First-principles data

Formula; Space group; System; observed; Functional; Remark; Result
AgCuHgGeSe4; I-4; (100) plane strained biaxially by -1%; -; r2SCAN; -; "cell length c 11.22 Å; ρ_calc 6.403 g/cc; average nearest-neighbour interatomic distance 2.460 Å; distance from silver to the closest atom in its first coordination shell 2.618 Å; largest Ag–ligand distance in the first coordination shell 2.623 Å; out-of-plane strain ε_⊥ for the (100) orientation 1.359 %"
Ir5Al4Ge; P4/mmm; +1% [110] uniaxial strain; -; PBEsol; doubtful: the k-mesh, or the interpolation on it, may be too coarse; "cell length c 15.66 Å; average transverse strain -0.372 %"
Ta2TiMoSi4; Pmm2; -; -; r2SCAN; doubtful; cell length c 5.092 Å
CdHgC4N4Se4; I-4; -; c = 4.511 Å (X-ray diffraction); r2SCAN; doubtful: two programs disagree under PBEsol; cell length c 4.635 Å
Cu4As; I4/m; +1.2% [110] uniaxial strain; -; r2SCAN; -; "cell length c 3.684 Å; ρ_calc 8.715 g/cc; average nearest-neighbour interatomic distance 2.548 Å; distance from arsenic to the closest atom in its first coordination shell 2.553 Å; largest As–ligand distance in the first coordination shell 2.653 Å; average transverse strain -0.453 %"
Sc3S4; I4/mmm; (100) plane strained biaxially by -0.8%; -; r2SCAN; -; "cell length c 10.18 Å; ρ_calc 3.212 g/cc; average nearest-neighbour interatomic distance 2.547 Å; distance from sulfur to the closest atom in its first coordination shell 2.542 Å; largest S–ligand distance in the first coordination shell 2.598 Å; out-of-plane strain ε_⊥ for the (100) orientation 0.234 %"
Rb2ZrCl6; R-3; +1.2% biaxial strain in the (11-20) plane; unstrained Rb2ZrCl6 (Fm-3m): density = 2.94 g/cm³ (298 K); r²SCAN+D3(BJ); -; "cell length c 17.68 Å; ρ_calc 3.021 g/cc; average nearest-neighbour interatomic distance 2.708 Å; distance from zirconium to the closest atom in its first coordination shell 2.469 Å; largest Zr–ligand distance in the first coordination shell 2.473 Å; out-of-plane strain ε_⊥ for the (11-20) orientation -0.730 %"
Mg2Y3Sc; P4/mmm; -3% uniaxial strain along [100]; -; r2SCAN; -; "cell length c 12.58 Å; ρ_calc 3.553 g/cc; average nearest-neighbour interatomic distance 3.321 Å; distance from yttrium to the closest atom in its first coordination shell 3.307 Å; largest Y–ligand distance in the first coordination shell 4.310 Å; average transverse strain 1.182 %"
tetragonal SrC2; -; (100) plane strained biaxially by +1%; unstrained SrC2 (I4/mmm): a = 4.114, c = 6.766 Å (diffraction), density = 3.19 g/cm³ (pycnometry); r2SCAN; -; "cell length c 6.880 Å; ρ_calc 3.183 g/cc; average nearest-neighbour interatomic distance 1.775 Å; distance from strontium to the closest atom in its first coordination shell 2.812 Å; largest Sr–ligand distance in the first coordination shell 2.977 Å; out-of-plane strain ε_⊥ for the (100) orientation -0.511 %"
PtNi; R-3m; +1% biaxial strain in the (11-20) plane; -; r2SCAN; -; "cell length c 12.84 Å; ρ_calc 15.55 g/cc; average nearest-neighbour interatomic distance 2.645 Å; distance from nickel to the closest atom in its first coordination shell 2.645 Å; largest Ni–ligand distance in the first coordination shell 2.715 Å; out-of-plane strain ε_⊥ for the (11-20) orientation -0.698 %"
CaMgPH; R-3m; +2% biaxial strain in the (11-20) plane; -; HSE06; -; "cell length c 29.75 Å; ρ_calc 2.096 g/cc; average nearest-neighbour interatomic distance 2.275 Å; distance from phosphorus to the closest atom in its first coordination shell 2.522 Å; largest P–ligand distance in the first coordination shell 2.541 Å; out-of-plane strain ε_⊥ for the (11-20) orientation -1.077 %"
AgPCO; P21/m; -; -; r²SCAN+D3(BJ); doubtful; cell length c 6.120 Å
hcp Hf; P63/mmc; +0.5% biaxial strain in the (10-10) plane; unstrained Hf (hcp, P63/mmc): a = 3.2, c = 5.08 Å (298 K), density = 13.36 g/cm³; r2SCAN; -; "cell length c 5.065 Å; ρ_calc 13.19 g/cc; average nearest-neighbour interatomic distance 3.134 Å; distance from hafnium to the closest atom in its first coordination shell 3.134 Å; largest Hf–ligand distance in the first coordination shell 3.215 Å; out-of-plane strain ε_⊥ for the (10-10) orientation -0.360 %"
V2MoO8; Cmm2; -1% [100] uniaxial strain; V2MoO8 (Cmm2): a = 3.62, b = 19.4, c = 4.13 Å (diffraction, on the paper's own axes); r2SCAN; doubtful: two programs disagree under PBEsol; cell length c 4.175 Å
ScTl2InCl6; R3; -; -; PBEsol; doubtful; cell length c 18.51 Å
GaBP2; R3m; -1.5% [1-100] uniaxial strain; -; r²SCAN+D3(BJ); -; "cell length c 17.58 Å; ρ_calc 3.828 g/cc; average nearest-neighbour interatomic distance 2.058 Å; distance from phosphorus to the closest atom in its first coordination shell 1.955 Å; largest P–ligand distance in the first coordination shell 2.325 Å; average transverse strain 0.260 %"
Al2TeSe4; I4/m; -2% uniaxial strain along [110]; -; r2SCAN; -; "cell length c 6.390 Å; ρ_calc 4.452 g/cc; average nearest-neighbour interatomic distance 2.473 Å; distance from tellurium to the closest atom in its first coordination shell 2.835 Å; largest Te–ligand distance in the first coordination shell 2.838 Å; average transverse strain 0.216 %"
RbMg4P2As; P4/mmm; +3.6% [100] uniaxial strain; -; HSE06; -; "cell length c 10.39 Å; ρ_calc 2.565 g/cc; average nearest-neighbour interatomic distance 2.735 Å; distance from arsenic to the closest atom in its first coordination shell 2.769 Å; largest As–ligand distance in the first coordination shell 2.812 Å; average transverse strain -0.478 %"
TlCdRhF6; P312; -; -; HSE06; doubtful: two programs disagree under PBEsol; cell length c 5.976 Å
TlHTe; P-1; -; -; HSE06+D3; doubtful: two programs disagree under rVV10; cell length c 10.77 Å
BaGa; R-3m; -3% uniaxial strain along [11-20]; -; r2SCAN; -; "cell length c 27.64 Å; ρ_calc 4.462 g/cc; average nearest-neighbour interatomic distance 2.995 Å; distance from barium to the closest atom in its first coordination shell 3.468 Å; largest Ba–ligand distance in the first coordination shell 3.540 Å; average transverse strain 0.384 %"
MnGaGe; P4/nmm; -0.8% [100] uniaxial strain; unstrained MnGaGe (Cu2Sb type, P4/nmm): a = 3.963, c = 5.895 Å; r2SCAN; -; "cell length c 5.902 Å; ρ_calc 6.939 g/cc; average nearest-neighbour interatomic distance 2.521 Å; distance from gallium to the closest atom in its first coordination shell 2.485 Å; largest Ga–ligand distance in the first coordination shell 2.830 Å; average transverse strain 0.110 %"
BaScSiF; P4/nmm; (100) plane strained biaxially by +0.75%; -; HSE06; -; "cell length c 9.444 Å; ρ_calc 3.737 g/cc; average nearest-neighbour interatomic distance 2.696 Å; distance from barium to the closest atom in its first coordination shell 2.689 Å; largest Ba–ligand distance in the first coordination shell 2.709 Å; out-of-plane strain ε_⊥ for the (100) orientation -0.408 %"
KB3S5; P1; -; -; HSE06; doubtful: two programs disagree under PBEsol; cell length c 6.398 Å